DFT results

| compound | symmetry | system | functional | remark | result | lab value |
|---|---|---|---|---|---|---|
| Mn$_2$CdZnO$_4$ | I$\bar{4}$2m | - | PBEsol+SOC | not the ground state | density of states within about 0.2 eV of the Fermi level 0.207 states/eV per atom; largest spin moment on one atom 4.292 μB; largest orbital moment on one atom, in size 0.004 μB | - |
| BaScAgTe$_3$ | Cmcm | - | r2SCAN+D3(BJ)-ATM | - | volume 30 Å³/atom | - |
| ReNbB2 | Amm2 | - | r2SCAN | - | volume 11 Å³/atom | - |
| ordered Cs$_{0.5}$Rb$_{0.5}$Se | Pmc2$_1$ | - | HSE06 | - | computed band gap 2.2 eV | - |
| InAlO$_3$ | P2$_1$/m | - | PBEsol | - | volume 13 Å³/atom | - |
| Ti$_3$Mo$_3$SnGe | R3 | - | r2SCAN | - | volume 16 Å³/atom | - |
| EuIrCuZn | R3m | - | PBEsol+U | - | density of states within about 0.2 eV of the Fermi level 0.441 states/eV per atom; mean Fermi velocity 4.658 10⁵ m/s; spin polarisation near the Fermi level 10.12 %; largest spin moment on one atom 6.731 μB | - |
| CaPtPb$_2$O$_6$ | Cmmm | - | MACE-MPA-0 (machine-learned potential) | - | volume 15 Å³/atom | - |
| B11 TiCu | - | shear strain of +3% between the [100] and [001] directions | r2SCAN | - | lowest optical phonon at the zone centre (negative if imaginary) 174.1 cm⁻¹ | - |
| SbSeBr | P6$_3$mc | - | rev-vdW-DF2 | - | lowest optical phonon at the zone centre (negative if imaginary) 21.67 cm⁻¹ | - |
| FeRu$_3$Pt$_8$ | C2/m | - | SevenNet-l3i5 (machine-learned potential) | not the ground state | elastic Debye temperature 249.5 K | - |
| LaTiC | Pmmn | in the LaScC lattice | SG4 | - | density of states within about 0.2 eV of the Fermi level 1.060 states/eV per atom | - |
| MgZn$_5$SSe$_5$ | Cm | - | HSE06 | - | mean distance from the Zn site to its 6 nearest neighbours 2.824 Å | - |
| BaLaAgS$_3$ | Cmcm | - | r2SCAN | - | energy of formation -2.0 eV/atom | - |
| TaNbCo2SiGe | I-4 | - | r2SCAN | - | volume 15 Å³/atom | - |
| rhombohedral NaRhF6 | R-3, No. 148 | - | r2SCAN | without LO-TO splitting | top optical phonon 650 cm-1 | - |
| HfSn$_2$S$_4$Se$_2$ | P$\bar{3}$m1 | - | rev-vdW-DF2 | - | lowest optical phonon at the zone centre (negative if imaginary) 21.90 cm⁻¹ | - |
| PdCo$_8$ | I4/mmm | (001)-plane biaxial strain: +2% | SevenNet-0 (machine-learned potential) | - | volume 11 Å³/atom | - |
| Hf$_3$AuCu$_2$ | P4/mmm | - | r2SCAN | - | density 13.56 g/cm³; mean distance to the nearest neighbour 2.805 Å; lattice constant a 3.250 Å; lattice constant c 9.965 Å; mean distance from the Au site to its 14 nearest neighbours 3.105 Å | - |
| MoTeS$_4$ | P2/m | - | r2SCAN | doubtful: it includes the strain energy of another functional's geometry | energy of formation -0.3 eV/atom | - |
| LaPd$_5$Al$_2$ | I4/mmm | - | r2SCAN | - | density 9.113 g/cm³; mean distance to the nearest neighbour 2.661 Å; lattice constant a 4.188 Å; lattice constant c 15.07 Å; mean distance from the Pd site to its first shell of neighbours 2.914 Å | - |
| Pb$_2$ZnI$_6$ | P$\bar{3}$1m | - | rVV10 | - | lowest optical phonon at the zone centre (negative if imaginary) 11.57 cm⁻¹ | - |
| GaAlAsSb | R3m | - | PET-OMat-S (machine-learned potential) | without LO-TO splitting | top optical phonon 353 cm-1 | - |
| Bi$_2$OS$_2$ | P4/nmm | (001)-plane biaxial strain: +3% | HSE06+D3 | - | computed smallest direct gap 1.319 eV; energy relative to the unstrained cell 21.74 meV/atom; mean in-plane stress, positive in tension 5.301 GPa | Bi2OS2 (P4/nmm): optical gap = 0.99 eV (from a Tauc plot that assumes a direct transition, at an unstated temperature, by diffuse reflectance, on a powder) |
| Li$_2$Sn$_2$BrCl$_5$ | P1 | - | HSEsol | doubtful | mean electron mass 0.93 m_e | - |
| Co$_3$Si | P6$_3$/mmc | -1.2% axial strain in the [0001] direction | rVV10 | - | volume 11 Å³/atom | - |
| Ag$_2$HgGeTe$_4$ | I$\bar{4}$ | (001)-plane biaxial strain: -0.75% | HSE06 | - | computed smallest direct gap 0.578 eV; energy relative to the unstrained cell 0.500 meV/atom; mean in-plane stress, positive in tension -0.312 GPa | - |
| Ca$_2$CuAuN | P4/mmm | - | SevenNet-l3i5 (machine-learned potential) | - | lowest optical phonon at the zone centre (negative if imaginary) 47.46 cm⁻¹ | - |
| TiO$_2$-II | Pbcn | +1.2% axial strain in the [010] direction | PBEsol | - | computed smallest direct gap 2.691 eV | unstrained TiO2 (anatase, I41/amd): smallest direct gap = 3.5 eV |
| YSbO$_4$ | I4$_1$/amd | - | PBEsol | - | static permittivity 12 | - |
| L21 CrFe$_2$Ga | - | - | r2SCAN | doubtful | density of states within about 0.2 eV of the Fermi level 1.267 states/eV per atom; mean Fermi velocity 2.091 10⁵ m/s; spin polarisation near the Fermi level -20.00 % | - |
| WPt2 | Immm | -0.75% uniaxial strain along [100] | r2SCAN | - | density of states within about 0.2 eV of the Fermi level 0.532 states/eV per atom; mean Fermi velocity 5.916 10⁵ m/s; energy relative to the unstrained cell 1.011 meV/atom; uniaxial stress, positive in tension -2.991 GPa | - |